DFT results

Compound & Symmetry & System & Functional & Result & measured \\
\hline
Ru2PtNiGe4 & Pm & (001) in-plane biaxial strain of -0.8% & GGA-PBE & strain energy E_s 1.613 meV/atom; ⟨σ_∥⟩ (tension positive) -2.036 GPa & - \\
NaTi2Cr6O13 & R-3 & - & PBE+U & maximum local spin moment 3.100 Bohr magnetons & - \\
hcp Mg & - & +2.25% strain along [11-20], no Poisson relaxation & GGA-PBEsol & N(E) within ~0.2 eV of E_F 0.433 states/eV per atom; uniaxial stress σ (positive in tension) 0.820 GPa & - \\
Ni4InGaZn2 & Pmmm & - & GGA-PBEsol & N(E) within ~0.2 eV of E_F 0.544 states/eV per atom & - \\
Ti3Mo3Co7 & R3m & (11-20) in-plane biaxial strain of +0.75% & PET-OMAD-S (machine-learned potential) & strain energy E_s 1.755 meV/atom; ⟨σ_∥⟩ (tension positive) 3.010 GPa & - \\
BiYO2Te & I4mm & +1.6% [100] uniaxial strain & optB88-vdW & calculated minimum vertical band gap 1.441 eV & - \\
Cu2O & R-3m & -1.2% uniaxial strain along [1-100] & GGA-PBEsol & a-axis length 6.279 Å; length of lattice vector c 10.53 Å; density ρ 3.920 g/cc; mean nearest-neighbour distance 1.837 Å; shortest bond length from O to its first coordination sphere 1.828 Å; distance from oxygen to the furthest atom in its first coordination sphere 1.882 Å & unstrained Cu2O (Cu2O type, Pn-3m): density 6.1 g/cm³ (293 K, X-ray density) \\
CeLiBi & F-43m & - & GGA-PBE & calculated energy gap 0.0 eV & - \\
LaRhSi3 & I4mm & +2.4% shear strain between [100] and [001] & PET-MAD-S 1.6 (machine-learned potential) & strain energy E_s 2.228 meV/atom; shear stress component 1.627 GPa & - \\
Ge3Ga2Te6 & R3m & - & rev-vdW-DF2 & ΔH_f -0.1 eV atom⁻¹ & - \\
K2PtBr4 & P4/mmm & (001) in-plane biaxial strain of +0.8% & GGA-PBE & lowest ω_opt(Γ) (< 0 if imaginary) 41.70 cm-1 & - \\
CoPt2NiAl4 & I4mm & -2% biaxial strain in the (001) plane & PET-OMat-S (machine-learned potential) & volume 13 A^3/atom & - \\
CoAg & P3m1 & - & LDA & calculated energy gap 0.0 eV & - \\
ordered Mg0.5Zn0.5O & Cm & (010) in-plane biaxial strain of +2% & GGA-PBEsol & a-axis length 17.20 Å; b lattice parameter 3.202 Å; length of lattice vector c 5.263 Å; density ρ 4.184 g/cc; mean nearest-neighbour distance 1.981 Å; shortest bond length from O to its first coordination sphere 1.971 Å & - \\
thortveitite-type In2Si2O7 & - & pressurized to 3 GPa & GGA-PBEsol & lowest ω_opt(Γ) (< 0 if imaginary) 108.3 cm-1; average electronic part of the relative permittivity 3.447 & - \\
SrAl2PbO6 & P4/mmm & pressurized to 4 GPa & PET-OMAD-S (machine-learned potential) & volume 10 A^3/atom & - \\
AgPd2Sn & Pmm2 & - & GGA-PBEsol & density ρ 11.16 g/cc; mean nearest-neighbour distance 2.799 Å; a-axis length 4.607 Å; b lattice parameter 5.642 Å; length of lattice vector c 5.031 Å; average nearest-neighbor distance at the 12-coordinate Pd site 2.850 Å & - \\
pyrophanite (MnTiO3) & R-3 & +2% strain along [0001], no Poisson relaxation & PW91 & maximum local spin moment 4.240 Bohr magnetons & unstrained MnTiO3 (R-3): ordered moment 4.6 μB (for Mn, neutron diffraction) \\
Hf2SSeTe2 & Cm & (100) biaxial strain, ε_∥ = -3%, ε_⊥ = 0 & PBE+D3(BJ) & mean nearest-neighbour distance 2.649 Å; shortest bond length from Hf to its first coordination sphere 2.502 Å; distance from hafnium to the furthest atom in its first coordination sphere 2.864 Å & - \\
Ga4TeSeS2 & P3m1 & - & PBE+D3 & conduction-band effective mass 0.13 m_0 & - \\
Mn2O3 & Cmcm & - & GGA-PBEsol & volume 11 A^3/atom & Mn2O3 (Ia-3): volume 10.43 Å³/atom (diffraction) \\
Ti3C2Sn & P63/mmc & on the lattice of Ti3C2Ge & LDA (VWN) & calculated energy gap 0.0 eV & - \\
Pt2Al3 & P-3m1 & - & GGA-PBE & volume 16 A^3/atom & - \\
HfSSe & - & 2D form & HSEsol & CBM depth below vacuum 5.1 eV & - \\